| Crystal | Symmetry | System | Theory | Remark | Atomic volume [A^3/atom] | measured |
|---|---|---|---|---|---|---|
| Sr2Pt6BC | P4mm | 2 + 2 superlattice | PET-OMAD-S (machine-learned potential) | - | 16.0 | - |
| B1 yttrium nitride | - | - | r2SCAN | - | 14.7 | volume = 14.65 Å³/atom (diffraction) |
| Ta2SnMoS6Se2 | Pm | 2 + 2 superlattice | rev-vdW-DF2 | - | 20.9 | - |
| L10 NiFe | P4/mmm | - | LDA | - | 10.3 | volume = 11.49 Å³/atom (diffraction) |
| TiWSi$_2$O$_8$ | Pmm2 | 2 + 2 superlattice | r2SCAN | - | 9.3 | - |
| MgLuAu2Zn2 | P-3m1 | - | PBEsol | - | 17.9 | - |
| indium | I4/mmm | - | WC | - | 26.1 | volume = 25.49 Å³/atom (diffraction) |
| Cd$_2$SiGeN$_4$ | I$\bar{4}$ | 1 + 1 superlattice | TM | - | 12.4 | - |
| ScTaN$_2$ | R3m | - | r2SCAN | - | 10.9 | - |
| PtSiGe | P4/nmm | 1 + 1 superlattice | PET-OMAD-S (machine-learned potential) | - | 16.9 | - |
| Nb2Co3Si | P63/mmc | - | PBEsol | - | 12.5 | - |
| zirconia | Pnma | - | PBEsol | - | 14.2 | ZrO2 (P21/c): volume = 11.72 Å³/atom (diffraction) |
| zinc-blende GaN | F-43m | - | HSE06 | - | 11.4 | GaN (P63mc): volume = 11.52 Å³/atom (diffraction) |
| La2Ni4InPb | Pmm2 | 1 + 1 superlattice | PET-OMat-S (machine-learned potential) | - | 20.0 | - |
| ditungsten boride | I4/mcm | - | r2SCAN | - | 12.3 | volume = 12.26 Å³/atom (diffraction) |
| AgInSeS | R-3m | 2 + 2 superlattice | r2SCAN | - | 21.2 | - |
| SrLu2H8 | P4/mmm | - | r2SCAN | - | 13.7 | - |
| Ni2MnFe | P4/mmm | 1 + 1 superlattice | PET-OMat-S (machine-learned potential) | not the ground state | 11.2 | - |
| NbAl | P4/mmm | - | HSE06 | - | 16.6 | - |
| Ta$_2$NiIrP$_2$ | P2$_1$/m | 4 + 4 superlattice | PBEsol | - | 13.5 | - |
| Ba$_4$CuAuAs$_2$ | P4/mmm | 1 + 1 superlattice | PBEsol | - | 29.9 | - |
| CoPt$_2$NiAl$_4$ | Pmmm | - | rVV10 | - | 13.5 | - |
| NdCd | Pm$\bar{3}$m | - | r2SCAN | doubtful: the cells may be in different spin or electronic states, so their differences needn't come from the stated change | 30.1 | - |
| HfTiS$_4$ | P$\bar{3}$m1 | 2 + 2 superlattice | r²SCAN+D3(BJ) | - | 20.7 | - |